{"formula": "ZnWO4", "sg": "P2/c", "xc": "vdW-DF2", "lattice constant a [Å]": 4.794, "lattice constant b [Å]": 5.927, "lattice constant c [Å]": 5.046, "cell angle β [degrees]": 90.74, "experiment": "a = 4.689 Å (single crystal, 293 K, single-crystal X-ray diffraction, on the paper's own axes)"}